DFT results

At the LDA level, hexagonal copper germanide (space group P6_3/mmc, #194) (remark: doubtful: it includes the strain energy of another functional's geometry) shows a formation energy of -0.02 eV per atom. At the PET-OMat-S (machine-learned potential) level, Sc2MnAgC (space group P4/mmm) (remark: not the ground state) shows a formation energy of -0.36 eV per atom. According to BEEF-vdW, orthorhombic tungsten manganese gallium boride WMn2GaB4 (space group Pmmm, #47) has a formation energy of -0.27 eV per atom. At the rev-vdW-DF2 level, monoclinic Hf3 S2 Se10 Sn3 (space group Cm, #8) shows a formation energy of -0.83 eV per atom. At the rev-vdW-DF2 level, monoclinic Pt1 S2 Se2 W1 (space group Pm, #6) shows a formation energy of -0.32 eV per atom. At the r2SCAN level, rhombohedral Ag3 As1 Se3 (space group R3c, #161) shows a formation energy of -0.14 eV per atom. Experiment gives it a formation enthalpy of -101.8 kJ/mol (powder, 298 K, EMF with solid electrolyte). According to PBEsol, NbTa2W5 (space group Pm) has a formation energy of -0.08 eV per atom. According to PBEsol, In3GaS4Te2 (space group Cm) has a formation energy of -0.41 eV per atom.